{"formula": "KZnP", "sg": "P-6m2", "xc": "r²SCAN+rVV10", "cell volume per atom [A^3/atom]": 23.8, "observed": "KZnP (P63/mmc): volume = 24.48 Å³/atom (diffraction)"}
{"formula": "Cs4CrReP4", "sg": "C2/m", "xc": "r²SCAN+rVV10", "remark": "the magnetic order is undecided", "net spin moment [μB/atom]": 0.23}
{"formula": "PtICl", "sg": "R-3m", "xc": "r²SCAN+rVV10", "cell volume per atom [A^3/atom]": 28.5}
{"formula": "Cs3Ag3Bi2", "sg": "R-3m", "xc": "DFT-PBE", "mass density [g/cm3]": 5.83, "energy above the lowest-energy combination of other phases [meV/atom]": -12, "cohesive energy [eV per atom]": 2.13}
{"formula": "Bi2Pd5O8", "sg": "P-4m2", "xc": "r²SCAN+rVV10", "bulk modulus B [GPa]": 145}
{"formula": "EuH2P2O5", "sg": "Amm2", "xc": "r²SCAN+rVV10", "mass density [g/cm3]": 3.70, "energy above the lowest-energy combination of other phases [meV/atom]": 103, "cohesive energy [eV per atom]": 4.93}
{"formula": "LiFeAlH6", "sg": "F-43m", "xc": "DFT-r2SCAN", "enthalpy of formation [eV per atom]": -0.18}
{"formula": "2-manganese tetraphosphide", "xc": "DFT-PBE", "cell volume per atom [A^3/atom]": 14.7, "observed": "volume = 14.61 Å³/atom (diffraction)"}